{"formula": "Li2ThGeSe4", "sg": "P2/m", "xc": "HSE06", "computed E_gap [eV]": 1.5}
{"formula": "ZrVSi", "sg": "P4/nmm", "case": "on the lattice of NbVSi", "xc": "PBEsol", "out-of-plane (c-axis) ρλ product [10⁻¹⁶ Ω m²]": 20.64}
{"formula": "FeBi2", "sg": "I4/mcm", "xc": "PET-OMat-S (machine-learned potential)", "Voigt–Reuss–Hill shear modulus [GPa]": 17.18, "Young's modulus (Voigt–Reuss–Hill average) [GPa]": 47.56, "elastic modulus C11 [GPa]": 85.86, "elastic modulus C12 [GPa]": 53.06, "elastic modulus C13 [GPa]": 58.81, "elastic modulus C33 [GPa]": 113.1}
{"formula": "HgMg3Te3Se", "sg": "R3m", "xc": "LAK", "harmonic mean of the directional hole effective masses [m0]": 0.350, "formation energy referenced to the P-43m phases of HgMg3Se4 and HgMg3Te4 [meV atom⁻¹]": 8.018}
{"formula": "NaCl-type sodium bromide", "xc": "LDA", "atomic volume [A^3/atom]": 25, "observed": "volume = 26.64 Å³/atom (diffraction)"}
{"formula": "Al6As5Sb", "sg": "P3m1", "case": "constrained to the Ga6As5Sb lattice", "xc": "HSE06", "computed E_gap [eV]": 1.4}
{"formula": "CaZn4Se4Te", "sg": "Imm2", "xc": "PET-MAD-S 1.6 (machine-learned potential)", "remark": "without LO-TO splitting", "top zone-centre optical mode [cm⁻¹]": 282}
{"formula": "D0a TiCu3", "case": "uniaxially strained by -1.5% along [100], zero transverse strain", "xc": "r2SCAN", "remark": "without LO-TO splitting", "top zone-centre optical mode [cm⁻¹]": 285}
{"formula": "Hf2GaC", "sg": "P63/mmc", "xc": "r2SCAN", "bulk resistivity at room temperature [μΩ-cm]": 19}
{"formula": "1T-titanium(IV) selenide", "xc": "r2SCAN+D3(BJ)", "length of lattice vector a [angstrom]": 3.527, "lattice constant c [angstrom]": 6.068, "ρ [g/cc]": 5.229, "mean nearest-neighbour distance [angstrom]": 2.545, "avg. distance from Se to its 3 NNs [angstrom]": 2.545, "observed": "a = 3.54, c = 6.01 Å (1T), density = 5.26 g/cm³ (hexagonal)"}
{"formula": "scheelite-type lanthanum orthoarsenate", "xc": "PBEsol", "remark": "without LO-TO splitting", "top zone-centre optical mode [cm⁻¹]": 801}
{"formula": "SrHN", "sg": "Pnma", "xc": "evGW0@r2SCAN", "computed E_gap [eV]": 3.7}
{"formula": "ordered Cs3TeSe0.5S0.5", "sg": "P3", "xc": "PBEsol", "atomic volume [A^3/atom]": 45}
{"formula": "ordered Rb0.5K1.5N2F", "sg": "Cm", "case": "at 10 gigapascals", "xc": "r2SCAN", "remark": "without LO-TO splitting", "top zone-centre optical mode [cm⁻¹]": 1981}
{"formula": "MgHg2BeZn2S6", "sg": "Cm", "xc": "TASK", "computed E_gap [eV]": 2.4}
{"formula": "AlB4P3As2", "sg": "R3m", "case": "at 6 gigapascals", "xc": "r2SCAN", "length of lattice vector a [angstrom]": 3.345, "lattice constant c [angstrom]": 41.89, "ρ [g/cc]": 3.842, "mean nearest-neighbour distance [angstrom]": 1.997, "minimum first-shell distance around P [angstrom]": 1.934, "largest P–ligand distance in the first coordination shell [angstrom]": 2.024}